Computed values

Q: What does MS-PBEl give for TiRuAl in P-62m?
A: The formation energy is -0.59 eV/atom.

Q: What does HSEsol+SOC give for Na2PbHgCl6 in R3 (+1.5% uniaxial strain along [1-100])?
A: The calculated minimum direct band gap is 3.538 eV.

Q: What does RPA@r2SCAN give for iridium indium germanide (Ir2InGe) in P4/mmm?
A: The formation energy is -0.15 eV/atom.

Task: estimate the WC result for the Ni-In compound NiIn2 in Fm-3m (+2% (001) biaxial strain, out-of-plane dimension fixed).
Answer: calculated band gap E_g 0.00 eV

Task: estimate the EAM (force field) result for TaW2Ti2 in I4/mmm.
Answer: bulk modulus 180 GPa

Q: What does r2SCAN+D3(BJ) give for ordered Zr0.5Ti0.5S2 in P-3m1 (biaxial ε_∥ = -0.75%, (0001) plane)?
A: The calculated band gap E_g is 0.52 eV.

Q: What does PET-OMat-S+D3(BJ) (machine-learned potential) give for Zr3SSe5 in P3m1 (biaxial ε_∥ = +1%, (0001) plane)?
A: The volume per atom is 24.3 Å³ per atom.

Task: estimate the TM result for ordered HgS0.25Se0.25Te0.5 in P3m1.
Answer: formation energy -0.07 eV/atom

Task: estimate the r²SCAN result for the Ni-Zn compound NiZn3 in I4/mmm.
Answer: near-Fermi-level density of states (DOS, window half-width ≈ 0.2 eV) 0.268 states/eV per atom, average band velocity magnitude at E_F 8.299 10⁵ m/s, ħω_p (directional average) 6.392 eV, ω_p (basal plane) 6.976 eV, intraband plasma frequency ω_p (E ∥ c) 5.026 eV and ⟨ρλ⟩ (orientational average) 10.65 10⁻¹⁶ Ω m²

Q: What does r²SCAN give for the Mg-Zn-Sn compound MgZnSn in F-43m?
A: The formation energy is -0.12 eV/atom.

Task: estimate the r2SCAN+rVV10 result for chromium gallium oxide (CrGa2O4) in P-3m1.
Answer: volume per atom 11.3 Å³ per atom

Q: What does AM05 give for Hg7S2Se3Te2 in R3m (remark: doubtful: it includes the strain energy of another functional's geometry)?
A: The formation energy is -0.25 eV/atom.

Task: estimate the r²SCAN result for Pd4S (tetrapalladium sulfide) in P-42_1c (+1.2% axial strain in the [100] direction).
Answer: near-Fermi-level density of states (DOS, window half-width ≈ 0.2 eV) 0.504 states/eV per atom, E(ε) − E(0) 0.889 meV/atom and tension-positive uniaxial stress 1.590 GPa

Q: What does LDA give for barium oxide (BaO4) in P2/m (lattice fixed to that of CaO4) (remark: without LO-TO splitting)?
A: The maximum zone-center phonon frequency (no LO-TO splitting) is 1403 cm^-1.

Q: What does r²SCAN give for europium magnesium copper phosphide (Eu3Mg2Cu2P4) in P-3m1 (lattice fixed to that of Ba3Mg2Cu2P4)?
A: The near-Fermi-level density of states (DOS, window half-width ≈ 0.4 eV) is 1.668 states/eV per atom, the spin polarization P close to the Fermi level is 98.65 % and the largest atomic spin magnetic moment is 6.945 μ_B.

Q: What does PBEsol give for yttrium indium sulfide (Y2In2S) in R-3m (biaxial ε_∥ = +1%, (0001) plane)?
A: The wavenumber of the lowest-lying optical phonon at the Brillouin zone centre (negative if imaginary) is 44.95 cm^-1.

As measured, unstrained BeO (bromellite, P63mc) has a highest zone-centre phonon of 1097 cm⁻¹ (Raman).
Q: What does r²SCAN give for BeO in P42/mnm (-2% uniaxial strain along [110]) (remark: without LO-TO splitting)?
A: The maximum zone-center phonon frequency (no LO-TO splitting) is 1001 cm^-1.

Q: What does r²SCAN give for the Co-Cu-In compound CoCuIn3 in P3m1 (biaxial ε_∥ = +2%, (11-20) plane)?
A: The out-of-plane strain normal to (11-20) is -1.680 %.

Q: What does PBEsol give for the Ta-Co-Pt-Zn compound TaCoPtZn in I-4m2?
A: The wavenumber of the lowest-lying optical phonon at the Brillouin zone centre (negative if imaginary) is 136.6 cm^-1.

Experimentally, Cd2ZnSe3 (alloy, P63mc) at ambient pressure has a band gap of 1.99 eV (295 K, photoluminescence).
Task: estimate the HSE06 result for cadmium zinc selenide (Cd2ZnSe3) in I-4m2 (at p = 3 GPa).
Answer: calculated band gap E_g 1.83 eV

Q: What does PBEsol give for the Zr-Pt-Zn compound ZrPt2Zn in P4/mmm?
A: The Debye characteristic temperature from elastic data is 260.1 K.

Q: What does MACE-MPA-0 (machine-learned potential) give for Na2LiPO4 in I-42m?
A: The c44 is 26.03 GPa, the Poisson's ratio (Voigt–Reuss–Hill average) is 0.318, the longitudinal wave velocity of the polycrystalline aggregate is 6.157 km s⁻¹, the shear sound speed (polycrystalline) is 3.180 km s⁻¹ and the Debye characteristic temperature from elastic data is 453.2 K.

Task: estimate the r²SCAN result for strontium magnesium silver silicide (SrMgAg2Si2) in P-3m1.
Answer: wavenumber of the lowest-lying optical phonon at the Brillouin zone centre (negative if imaginary) 70.60 cm^-1

Task: estimate the r2SCAN+D3(BJ) result for PtPdTe3S in Cm.
Answer: volume per atom 22.5 Å³ per atom